First-principles data

Q: What does r²SCAN give for TaNbW₃ in No. 107?
A: The N(E) within ~0.2 eV of EF is 0.489 states/eV per atom, the isotropically averaged Drude plasma energy is 6.938 eV, the Drude ħω_p (ab-plane component) is 7.314 eV, the c-axis unscreened plasma energy is 6.117 eV, the bulk resistivity × MFP, directional mean is 8.895 10⁻¹⁶ Ω m² and the (ρλ)_ab is 7.942 10⁻¹⁶ Ω m².

Task: estimate the r²SCAN result for SrCaRh4Sn4 in Cmmm (+3% uniaxial strain along [001], other dimensions held).
Answer: N(E) within ~0.2 eV of EF 0.441 states/eV per atom, elastic strain energy 9.154 meV/atom and uniaxial stress (+ tensile, − compressive) 3.881 GPa

Q: What does rev-vdW-DF2 give for InCuSe2 in R-3m (on the lattice of YCuSe2)?
A: The N(E) within ~0.2 eV of EF is 0.169 states/eV per atom and the average Fermi velocity is 2.600 10⁵ m/s.

Experiment gives unstrained FeGe (P6/mmm) an ordered moment of 1.6 μB (single crystal, for Fe, 4.2 K, single-crystal neutron diffraction).
Q: What does r2SCAN+rVV10 give for hexagonal FeGe in No. 191 (-3.6% uniaxial deformation along [11̄00], cell otherwise fixed)?
A: The N(E) within ~0.2 eV of EF is 0.560 states/eV per atom, the spin polarization near EF is -2.12 %, the maximum local spin moment is 2.263 μB, the elastic strain energy is 16.63 meV/atom and the uniaxial stress (+ tensile, − compressive) is -10.35 GPa.

Task: estimate the N12 result for Ga₅N₄As in No. 119 (in the Al₅N₄As lattice).
Answer: N(E) within ~0.2 eV of EF 0.092 states/eV per atom

Task: estimate the LDA result for Mo₅Nb₃ in No. 123.
Answer: N(E) within ~0.2 eV of EF 0.502 states/eV per atom

Q: What does HSE give for LaCu2Zn2 in I4/mmm (+3% biaxial strain in the (110) plane, other dimensions held)?
A: The N(E) within ~0.2 eV of EF is 0.528 states/eV per atom, the elastic strain energy is 14.01 meV/atom and the average in-plane stress (tensile positive) is 3.829 GPa.

Q: What does GGA-PBEsol give for RuPtGa2 in P4/mmm?
A: The N(E) within ~0.2 eV of EF is 0.299 states/eV per atom, the Hill-averaged shear modulus GH is 71.11 GPa, the aggregate Young's modulus Y (VRH) is 192.2 GPa, the elastic stiffness c11 is 306.5 GPa, the elastic stiffness c12 is 158.7 GPa and the elastic stiffness c13 is 184.6 GPa.

Task: estimate the rev-vdW-DF2 result for HfBC in No. 194.
Answer: N(E) within ~0.2 eV of EF 0.365 states/eV per atom

Q: What does r²SCAN give for TaIrGa₅ in No. 123 (in the ZrIrGa₅ lattice)?
A: The N(E) within ~0.2 eV of EF is 0.385 states/eV per atom.

Q: What does r²SCAN give for Pd₂AuZn₃ in No. 123 (+1% (001) biaxial strain)?
A: The N(E) within ~0.2 eV of EF is 0.303 states/eV per atom, the elastic strain energy is 0.937 meV/atom and the average in-plane stress (tensile positive) is 0.975 GPa.

Task: estimate the LDA+SOC result for YRuIn₅ in No. 123.
Answer: N(E) within ~0.2 eV of EF 0.405 states/eV per atom

Task: estimate the HISS result for LaPd2SbAs in Cmcm.
Answer: N(E) within ~0.2 eV of EF 0.232 states/eV per atom

Q: What does LDA give for V4NiZn in P4/mmm?
A: The N(E) within ~0.2 eV of EF is 1.005 states/eV per atom.

Task: estimate the r²SCAN result for Ba₂Au₂Sn in No. 71 (-1.5% (100) biaxial strain).
Answer: N(E) within ~0.2 eV of EF 0.288 states/eV per atom, elastic strain energy 2.746 meV/atom and average in-plane stress (tensile positive) -0.993 GPa

Q: What does GGA-PBEsol give for SnIn₂S₂Te₂ in No. 160?
A: The N(E) within ~0.2 eV of EF is 0.297 states/eV per atom.

Task: estimate the GGA-PBEsol result for Ti₄Al in No. 87.
Answer: N(E) within ~0.2 eV of EF 1.328 states/eV per atom, isotropically averaged Drude plasma energy 2.984 eV, Drude ħω_p (ab-plane component) 3.085 eV, c-axis unscreened plasma energy 2.772 eV, bulk resistivity × MFP, directional mean 11.13 10⁻¹⁶ Ω m² and (ρλ)_ab 10.50 10⁻¹⁶ Ω m²

Task: estimate the MN15-L result for TaAs in No. 71.
Answer: N(E) within ~0.2 eV of EF 0.514 states/eV per atom and average Fermi velocity 5.015 10⁵ m/s

Q: What does AM05+SOC give for W₂VSi₂ in No. 127?
A: The N(E) within ~0.2 eV of EF is 0.809 states/eV per atom.

Task: estimate the WC result for BaCaAu₂Ag₂ in No. 164.
Answer: N(E) within ~0.2 eV of EF 0.343 states/eV per atom

Task: estimate the PBEsol+U result for LaRuAsO in No. 129.
Answer: N(E) within ~0.2 eV of EF 0.271 states/eV per atom

Experimentally, unstrained Ta (Im-3m) has a plasma energy of 6.2 eV and a plasma energy of 7.2 eV (295 K, Drude fit).
Q: What does LDA give for Ta in Im-3m (-1% biaxial strain in the (111) plane)?
A: The N(E) within ~0.2 eV of EF is 1.381 states/eV per atom, the average Fermi velocity is 5.892 10⁵ m/s, the isotropically averaged Drude plasma energy is 9.041 eV, the Drude ħω_p (ab-plane component) is 9.039 eV, the c-axis unscreened plasma energy is 9.046 eV and the bulk resistivity × MFP, directional mean is 4.128 10⁻¹⁶ Ω m².

Task: estimate the HSE result for VRu₂Zn in No. 123.
Answer: N(E) within ~0.2 eV of EF 0.470 states/eV per atom and average Fermi velocity 4.702 10⁵ m/s

Q: What does HSE give for SrPd2SiAs in I4mm?
A: The N(E) within ~0.2 eV of EF is 0.344 states/eV per atom.